Calculated properties

Crystal, Space group, System, Method, Remark, Result, experiment
W2O3Se3, Cmm2, at 4 GPa, DFT-PBEsol, -, calculated energy gap 0.00 eV, -
PtCoSi2, P4/mmm, -, DFT-PBEsol, without LO-TO splitting, ω_max(Γ) 394 1/cm, -
SiGe5Sb8, "Pm, monoclinic", -, rSCAN, doubtful: it includes the strain energy of another functional's geometry, ΔE_f 0.28 eV/atom, -
A-type Y2O3, "P-3m1, trigonal", "biaxial ε_∥ = +3%, (11-20) plane", DFT-PBEsol, without LO-TO splitting, ω_max(Γ) 497 1/cm, "unstrained Y2O3 (Ia-3): highest zone-centre phonon = 592 cm⁻¹ (powder, Raman)"